First-principles data

CaC2-type cerium dicarbide | DFT-HSE06 (remark: in its own antiferromagnetic order) | net moment: 0.00 μB/atom
La2Zr2O7 (Fd-3m) | DFT-PBE | energy of formation: -3.49 eV/atom; vs lab value: formation enthalpy = -4102 kJ/mol (powder, 298 K, high-temperature oxide melt drop solution calorimetry)
wolframite-type MgWO4 (P2/c) | r2SCAN, under hydrostatic pressure | bulk modulus: 149 GPa; vs lab value: bulk modulus = 144 GPa (single crystal, high-pressure single-crystal diffraction of Macavei and Schulz)
Co₂VGa (Fm3̄m) | r2SCANh | spin moment of Co: 1.35 μB | spin moment of V: 0.36 μB